Compound & Symmetry & System & Theory & Remark & Result & experiment \\
\hline
FeIrCaGe$_2$ & I$\bar{4}$m2 & $\mathrm{Ru_{Fe}}$, site fraction 1/5 & r²SCAN+rVV10 & - & substitution energy -0.9 eV & - \\
Mn$_2$YPN & Cmcm & - & r²SCAN+rVV10 & - & atomic volume 13 Å³ per atom & - \\
CsGdS2 & R-3m & Ba substituting for Cs, 1 in 7 & hybrid DFT (HSE06) & - & calculated maximum gap around the Fermi energy 2.586 eV; calculated highest occupied to lowest unoccupied eigenvalue gap 0.000 eV & - \\
Mg$_3$BN$_3$ & P4/mmm & $\mathrm{Pt_{B}}$, site fraction 1/8 & PBEsol+SOC & - & total spin moment per cell 1.088 μB; largest local magnetic moment (spin contribution) 0.577 μB; magnitude of the largest atomic orbital magnetic moment 0.080 μB & - \\
ReMo$_2$WSe$_8$ & Pm & - & optB86b-vdW & doubtful: it includes the strain energy of another functional's geometry & formation energy -0.5 eV per atom & - \\
AgRhTi$_4$ & - & (110)-oriented film, ~8 Å thick, outermost Rh replaced by Ir & DFT (PBEsol) & - & average DOS within approximately ±0.2 eV of the Fermi level 1.054 states/eV per atom; spin polarization near E$_F$ 15.94 %; largest local magnetic moment (spin contribution) 0.816 μB & - \\
NiLaSi$_2$ & R$\bar{3}$m & - & hybrid DFT (HSE06) & - & average DOS within approximately ±0.2 eV of the Fermi level 0.310 states/eV per atom; Fermi velocity averaged over the Fermi surface 6.754 10⁵ m/s & - \\
ordered Sn$_{0.5}$Ge$_{0.5}$Se$_2$ & P$\bar{4}$2c & neutral $\mathrm{Sn_{Ge}}$, supercell size: 24 atoms, reference: pure elements & DFT (PBEsol) & - & energy of formation -0.1 eV & - \\
AgYS$_2$ & - & (001)-oriented film, thickness t ≈ 12 Å (ordered-cell indices), Te substitution at the outermost S sites & HISS & - & calculated band gap 2.8 eV & - \\
BiSb$_3$Si$_6$S$_{18}$ & P3 & - & hybrid DFT (HSE06) & - & calculated band gap 2.9 eV & - \\
orthorhombic W$_3$In$_2$O$_{12}$ & - & - & r²SCAN+D3(BJ) & - & atomic volume 18 Å³ per atom & volume 18.38 Å³/atom (diffraction) \\
BaBi3 & Pm-3m & (311) surface, 7.6 Å film & DFT (PBEsol) & - & surface energy per unit area 0.5 J/m2 & - \\
PtSnHfS$_6$ & P312 & nanosheet, 2-layer-thick film & rVV10 & - & ionization potential (IP) 6.6 eV & - \\
RhIr$_4$La$_2$Ge$_3$ & C222 & $\mathrm{Fe_{Ir}}$ (site 1 of 3), site fraction 1/12 & DFT (r2SCAN) & - & a-axis lattice constant 6.003 Å; lattice constant b 6.000 Å; cell length c 10.31 Å; doped-site bond distance d$_{avg}$, averaged over the 4 nearest neighbours 2.406 Å; change in cell volume per atom -0.629 % & - \\
CdAg$_2$GeSe$_3$Te & Cm & - & r²SCAN+SOC & doubtful: it includes the strain energy of another functional's geometry & formation energy -0.3 eV per atom & - \\
Ni3AuSb8 & R-3 & (0001) surface, 10.9 Å film & DFT (r2SCAN) & - & average DOS within approximately ±0.2 eV of the Fermi level 0.570 states/eV per atom & - \\
In$_2$Al$_2$Mo$_2$Sc & Imm2 & - & WC & doubtful: it includes the strain energy of another functional's geometry & mixing enthalpy with respect to I4/mmm ScMo$_2$Al$_4$ and I4/mmm ScMo$_2$In$_4$ 35.60 meV/atom & - \\
SnSeTe & C2 & - & evGW0@PBEsol & - & strong optical absorption onset E$_{onset}$ at 10 μm⁻¹ 1.200 eV; reflectance R at λ = 589 nm 54.70 %; refractive index n (λ = 589 nm) 3.864; optical constant k at λ = 589 nm 3.235; refractive index n (λ = 193 nm) 1.259; optical constant k at λ = 193 nm 2.064 & - \\
Sr$_2$SiCN$_4$ & C2/m & $\mathrm{B_{Si}}$, site fraction 1/4 & DFT (r2SCAN) & - & total spin moment per cell 0.999 μB; largest local magnetic moment (spin contribution) 0.355 μB & - \\
Cs2AuCdO & P-1 & neutral Cs vacancy (3-fold site), 30-atom cell, from the pure elements & DFT (r2SCAN) & - & energy of formation 1.5 eV & - \\
VGe$_2$ & P6$_2$22 & - & DFT (r2SCAN) & - & average DOS within approximately ±0.4 eV of the Fermi level 0.493 states/eV per atom; G$_{VRH}$ 114.2 GPa; VRH Young's modulus 272.2 GPa; C$_{11}$ 280.1 GPa; C$_{12}$ 63.11 GPa; C$_{13}$ 70.78 GPa & - \\
Ba2Sn3S8 & C2/m & Br substituting for S (site 2 of 3), 1 in 16 & GAM & - & calculated maximum gap around the Fermi energy 1.018 eV; calculated highest occupied to lowest unoccupied eigenvalue gap 0.000 eV & - \\
SnHg3Se4 & Pmn21 & (110) surface, 11.4 Å film & DFT (r2SCAN) & - & CBM depth below vacuum 3.8 eV & - \\
ZnRu$_5$Ta$_4$ & P4/mmm & (110) surface plane, 4.5 Å thick layer & DFT (r2SCAN) & - & surface energy per unit area 2.3 J/m2 & - \\